| crystal | space group | case | theory | remark | result | lab value |
|---|---|---|---|---|---|---|
| m-lithium zirconate | - | - | HSE06+D3 | - | V/N 9.6 Å³ per atom | - |
| X2-yttrium orthosilicate | - | - | revPBE | of the electrons alone, at long wavelengths | RI 1.86; birefringence δ 0.0261 | refractive index 1.8 (at 420 nm, at emission peak wavelength) |
| grossular (Ca3Al2Si3O12) | - | - | B3LYP | - | shear modulus of a randomly oriented polycrystal 104 GPa; Young's modulus (isotropic average) 257 GPa; isotropic Poisson ratio ν 0.235; second-order elastic constant C11 306 GPa; second-order elastic constant C12 89.7 GPa; second-order elastic constant C13 89.7 GPa | shear modulus 107 GPa (cubic garnet, single crystal, resonant ultrasound spectroscopy), Poisson's ratio 0.24 (grossular), C11 321.7 GPa (grossular, garnet, single crystal, 298 K, 99 mol% grossular), C12 91.2 GPa (grossular, garnet, single crystal, 298 K, 99 mol% grossular) |
| PtSe2 (platinum diselenide) | #164 | - | revPBE+D3 | - | enthalpy of formation -0.37 eV/atom | - |
| LaSbS2Br2 | P21/c | - | rev-vdW-DF2 | - | lattice parameter a 8.781 angstrom; unit-cell parameter b 9.209 angstrom; cell length c 17.123 angstrom; ∠(a, c) 104.49 deg | - |
| Ba3Dy2P4S16 | Pbcn | - | BLYP | - | enthalpy of formation -1.20 eV/atom | - |
| α-copper(I) azide | - | geometry: r2SCAN | PBEsol | on the structure from r²SCAN, of the electrons alone, at long wavelengths | RI 2.45; birefringence δ 1.01 | - |
| A15 V3Sn | #223 | - | SCAN | - | lattice parameter a 4.920 angstrom | a = 4.96 Å (beta-W type, polycrystal, X-ray diffraction) |
| CsCl-type TmAu | #221 | - | HSE06 | - | lattice parameter a 3.537 angstrom | a = 3.516 Å (CsCl type, 298 K) |
| pyrite-type manganese disulfide | - | - | RPBE | - | spin contribution to the Mn magnetic moment 4.15 μ_B | ordered moment 5 μB (pyrite, for Mn) |
| Zr5Pb3 | #193 | - | PBE0 | - | V/N 23.3 Å³ per atom | volume 23.04 Å³/atom (diffraction) |
| SrGa2S4 (strontium thiogallate) | #70 | - | r²SCAN+D3 | of the electrons alone, at long wavelengths | RI 2.21; birefringence δ 0.217 | - |